Fe2 O3 (C2/c) by r2SCAN+U+rVV10 -> formation energy from the elements -1.7 eV/atom [experimental value: Fe2 O3 (R-3c): formation enthalpy = -825.5 kJ/mol (298 K)]
Cd1 P2 (Pna2<sub>1</sub>) by DFT (r2SCAN) -> net magnetization 0.0 μB/atom
C2 K2 Ni1 (P-3m1) by r2SCAN+rVV10 -> ρ<sub>calc</sub> 2.45 g/cm³, formation energy ΔE<sub>cp</sub> relative to the most competing phases 101 meV per atom, cohesive energy of the solid 4.35 eV/atom
TlI (P63/mmc) by hybrid DFT (HSE06) -> calculated energy gap 3.4 eV [experimental value: TlI (Cmcm): band gap = 2.8 eV]
Fe2 Ni1 O6 Ti1 (R3) by r2SCAN+U -> net magnetization 0.8 μB/atom
B6 Ba2 Be1 O12 (R3m) by DFT (r2SCAN) -> ρ<sub>calc</sub> 4.07 g/cm³, formation energy ΔE<sub>cp</sub> relative to the most competing phases 112 meV per atom, cohesive energy of the solid 6.52 eV/atom
Li2GeTeO6 (R3) by r2SCAN+rVV10 -> net magnetization 0.0 μB/atom
betaII-Li<sub>2</sub>MnSiO<sub>4</sub>, double counting: following, kelvin: 600 by PBEsol+DMFT at 600 K -> proportion of states on the magnetic ions at the poorer edge of the DMFT band gap, defined as 0 if the gap is absent or set by a broad band 0.0 %, mean persistent Mn moment (DMFT) 4.8 μ_B
Al1 F6 Sn1 (R-3) by DFT (r2SCAN) -> site magnetic moment (max.) 0.21 μ_B, μ<sub>0M</sub> 0.00 T, energy by which FM order is favored over the best competing order -31 meV per magnetic atom
Nd<sub>3</sub>(OH)<sub>9</sub>·4H<sub>2</sub>O (Pm) by r2SCAN+rVV10 -> formation energy from the elements -1.7 eV/atom
Cl6 Hf1 Tl2 (I4/m) by DFT (PBE) -> ρ<sub>calc</sub> 4.75 g/cm³, cohesive energy of the solid 3.69 eV/atom [experimental value: Cl6 Hf1 Tl2 (Fm-3m): density = 5.25 g/cm³]
C5H7S2Cl (P21/m) by r2SCAN+D4 -> frequency of the softest optical mode at the Brillouin-zone center 52 1/cm, top of the phonon spectrum at Γ with the LO–TO correction applied 3178 1/cm
CoRh2Zn (P4/mmm), transition: Curie by PBE linear response, mean field -> mean-field Curie temperature from linear-response theory 570 K
Cs3 F3 S10 W5 (P1) by r2SCAN+rVV10 -> net magnetization 0.0 μB/atom
NaBaScBr6 (P-31c) by DFT (PBE) -> formation energy from the elements -1.9 eV/atom
CuBC4N4 (P-43m) by r2SCAN+rVV10 -> formation energy from the elements 0.2 eV/atom
Cs1 Hg1 La1 S3 (Cmcm) by an optimally tuned hybrid (PBE-based, with a spin-orbit correction) -> calculated difference between the minimum direct gap and the fundamental gap with the optimally tuned hybrid functional 0.00 eV
Cs2 F6 Si1 (P-3m1) by r2SCAN0 -> volume per atom 17 Å³/atom [experimental value: Cs2 F6 Si1 (Fm-3m): volume = 19.52 Å³/atom (diffraction)]
B3 Be1 Mn4 (Pm) by DFT (r2SCAN) -> site magnetic moment (max.) 2.36 μ_B, μ<sub>0M</sub> 1.48 T, unsigned degree of spin polarisation at E<sub>F</sub> 26 %, energy by which FM order is favored over the best competing order 46 meV per magnetic atom
Cr2 La1 N1 Si1 (Cmcm) by DFT (r2SCAN) -> formation energy from the elements -0.8 eV/atom
Ba2 La1 O6 Ta1 (R-3) by DFT (r2SCAN) -> ρ<sub>calc</sub> 7.08 g/cm³, formation energy ΔE<sub>cp</sub> relative to the most competing phases -31 meV per atom, cohesive energy of the solid 6.68 eV/atom
Br3 Cr1 Li4 Se2 (P-3m1) by r2SCAN+rVV10 (remark: the magnetic order is undecided) -> net magnetization 0.3 μB/atom
Cu1 K1 Mn1 Se2 (Cccm) by DFT (PBE) -> net magnetization 0.0 μB/atom
Ca1 Cu3 Na2 O6 (P-1) by DFT (r2SCAN) -> site magnetic moment (max.) 0.58 μ_B, μ<sub>0M</sub> 0.00 T, energy by which FM order is favored over the best competing order -3 meV per magnetic atom
O2 Pb1 Rb1 Tl1 (C2/m) by hybrid DFT (HSE06) -> calculated min. direct gap 2.30 eV
O3 Sc1 Y1 (Pnma) by DFT (r2SCAN) -> ρ<sub>calc</sub> 4.93 g/cm³, formation energy ΔE<sub>cp</sub> relative to the most competing phases 15 meV per atom, cohesive energy of the solid 7.19 eV/atom [experimental value: density = 4.931 g/cm³ (perovskite, from unit-cell volume)]
Co1 Cs1 Fe1 O4 (I-4) by hybrid DFT (HSE06) -> site magnetic moment (max.) 3.59 μ_B, μ<sub>0M</sub> 0.00 T
Ba1 Gd2 O4 (Fd-3m) by DFT (r2SCAN) -> ρ<sub>calc</sub> 6.67 g/cm³, formation energy ΔE<sub>cp</sub> relative to the most competing phases 28 meV per atom, cohesive energy of the solid 6.51 eV/atom
Ni1 Sc1 Si2 (Pnma) by DFT (r2SCAN) -> formation energy from the elements -0.7 eV/atom
HfZr2VAl3 (P-6m2), no spin by DFT (r2SCAN) -> ρ<sub>calc</sub> 6.44 g/cm³, cohesive energy of the solid 5.03 eV/atom, density of states at the Fermi level 0.76 per eV per atom
Ag3 Al3 Mg8 S14 (P2<sub>1</sub>) by HSEsol -> formation energy from the elements -1.3 eV/atom
Ag1 In1 Te2 (Ima2) by DFT (r2SCAN) -> volume per atom 34 Å³/atom [experimental value: Ag1 In1 Te2 (I-42d): volume = 33.02 Å³/atom (diffraction)]